CuCd(SeO3)2 [P21/c] by BEEF-vdW -> volume per atom 16.0 Å3/atom; vs observed: volume = 14.13 Å³/atom (293 K, diffraction)